{"formula": "SbSe", "sg": "Imm2", "xc": "r2SCAN with spin–orbit coupling", "remark": "The undoped crystal's own electrons and holes change the coefficient by 10 μV/K or more up to 10²⁰ per cm³ at 300 K, up to 10²⁰ at 600 K and up to 10²⁰ at 900 K, and the second set's often at heavier doping and lower temperature too. Those values, of which some even have their sign reversed, hang on the overlap, and on giving electrons and holes the same relaxation time. r2SCAN can close a real gap. HSE06 gives these bands a gap of 0.02 eV", "Seebeck coefficient α at 300 K without doping [μV K⁻¹]": 37, "Seebeck coefficient α at 600 K without doping [μV K⁻¹]": 3, "Seebeck coefficient α at 900 K without doping [μV K⁻¹]": -19}
{"formula": "LaInSe2 (lanthanum indium selenide)", "sg": "Amm2", "xc": "r2SCAN with spin–orbit coupling", "remark": "The undoped crystal's own electrons and holes change the coefficient by 10 μV/K or more up to 10¹⁸ per cm³ at 300 K, up to 10¹⁹ at 600 K and up to 10²⁰ at 900 K, and the second set's often at heavier doping and lower temperature too. Those values hang on the gap, and on giving electrons and holes the same relaxation time. r2SCAN usually makes a gap too narrow. HSE06 gives these bands a gap of 0.32 eV", "undoped electrical conductivity over relaxation time along the a axis at 300 K [×10¹⁸ per Ω m s]": 0.074, "undoped electrical conductivity over relaxation time along the a axis at 600 K [×10¹⁸ per Ω m s]": 1.2, "undoped electrical conductivity over relaxation time along the a axis at 900 K [×10¹⁸ per Ω m s]": 4.0, "ratio of b-axis electrical conductivity to relaxation time at 300 K without doping [×10¹⁸ per Ω m s]": 0.060, "ratio of b-axis electrical conductivity to relaxation time at 600 K without doping [×10¹⁸ per Ω m s]": 1.1, "ratio of b-axis electrical conductivity to relaxation time at 900 K without doping [×10¹⁸ per Ω m s]": 3.6}
{"formula": "TlBF4", "sg": "Pnma", "case": "hole-type charge carriers", "xc": "HSE06 with spin–orbit coupling", "remark": "The holes are so heavy that they may hop rather than move in bands, which the calculation assumes", "peak thermoelectric power factor per relaxation time at 300 K [×10¹⁰ W/(m K² s)]": 13, "peak thermoelectric power factor per relaxation time at 600 K [×10¹⁰ W/(m K² s)]": 23, "peak thermoelectric power factor per relaxation time at 900 K [×10¹⁰ W/(m K² s)]": 27}
{"formula": "Tb2O2S", "sg": "P-3m1", "xc": "r2SCAN", "root-mean-square displacement of Tb along one axis at 298 K [angstrom]": 0.062, "root-mean-square displacement of O along one axis at 298 K [angstrom]": 0.073, "root-mean-square displacement of S along one axis at 298 K [angstrom]": 0.073}
{"formula": "InAl3Sb4 (indium aluminum antimonide)", "sg": "P-43m", "xc": "HSE06 with spin–orbit coupling", "600 K conductivity-to-relaxation-time ratio (undoped) [×10¹⁸ per Ω m s]": 1.6e-05, "900 K conductivity-to-relaxation-time ratio (undoped) [×10¹⁸ per Ω m s]": 0.0021}
{"formula": "Ti2VO6 (titanium vanadium oxide)", "sg": "Pnnm", "case": "at a temperature of 300 K", "xc": "r2SCAN+U", "intragranular κ_lat along the a axis (grain size 100 nm) [W m-1 K-1]": 3.0, "lattice contribution to the thermal conductivity along b within one grain of size 100 nm [W m-1 K-1]": 4.9, "κL along c in a single 100 nm grain [W m-1 K-1]": 3.6}
{"formula": "ZrPtGa intermetallic", "sg": "P-62c", "xc": "r2SCAN", "phonon energy at 50% accumulation of the 77 K electrical resistivity [meV]": 10}
{"formula": "scheelite-type BaWO4", "sg": "I41/a", "case": "at 300 K", "xc": "r2SCAN", "κL along a [W m-1 K-1]": 2.7, "b-axis lattice thermal conductivity [W m-1 K-1]": 2.7, "lattice part of the thermal conductivity along c [W m-1 K-1]": 2.3, "experimental value": "thermal conductivity = 2.324 W/(m K) (single crystal, in the basal plane, 323.15 K, laser flash diffusivity with measured specific heat and density), thermal conductivity = 2.26 W/(m K) (along c, at 323 K, by the laser flash method, on a single crystal)"}
{"formula": "K2C6O4Br2·2H2O", "sg": "P2_1/c", "xc": "r2SCAN+rVV10", "remark": "without LO-TO splitting", "highest phonon wavenumber at q = 0 (without LO–TO splitting) [1/cm]": 3684}
{"formula": "red lead (Pb3O4)", "xc": "r2SCAN", "main Raman peak position [1/cm]": 121, "area percentage of the strongest Raman peak": 35, "Raman scattering efficiency of the most intense mode [×10⁻⁹ per cm per sr]": 810, "Raman efficiency (total) [×10⁻⁹ per cm per sr]": 2300, "mean optical dielectric constant": 5.25}
{"formula": "CuAuF6", "sg": "R-3", "xc": "r2SCAN", "ΔE_hull [meV/atom]": 41, "E_coh [eV atom⁻¹]": 2.94, "crystal density [g/cm3]": 5.96, "formation enthalpy with spin-orbit coupling [eV atom⁻¹]": -1.386}
{"formula": "Sc2WO6 (scandium tungsten oxide)", "sg": "P321", "case": "at a temperature of 300 K", "xc": "r2SCAN", "median free path of the heat carriers [nm]": 66, "v_median of heat-carrying phonons [km/s]": 3.0, "τ_median of heat-conducting phonons [ps]": 15}
{"formula": "Cu2ZnGeSe2S2", "sg": "Pmn2_1", "case": "conduction-band electrons", "xc": "HSE06 with spin–orbit coupling", "peak thermoelectric power factor per relaxation time at 300 K [×10¹⁰ W/(m K² s)]": 6.3, "peak thermoelectric power factor per relaxation time at 600 K [×10¹⁰ W/(m K² s)]": 19, "peak thermoelectric power factor per relaxation time at 900 K [×10¹⁰ W/(m K² s)]": 32}
{"formula": "Y6MoO12 (yttrium molybdenum oxide)", "sg": "R-3", "xc": "r2SCAN", "remark": "without LO-TO splitting", "highest phonon wavenumber at q = 0 (without LO–TO splitting) [1/cm]": 761}
{"formula": "Mn3Nb6O11 (manganese niobium oxide)", "sg": "P-3m1", "xc": "r2SCAN+U", "average on-site harmonic force constant for manganese [N/m]": 147, "average on-site harmonic force constant for niobium [N/m]": 391, "average on-site harmonic force constant for oxygen [N/m]": 186}
{"formula": "La5GaSe8 (lanthanum gallium selenide)", "sg": "I-4", "xc": "r2SCAN and r2SCAN+rVV10", "highest LO frequency of the IR-active modes [1/cm]": 208}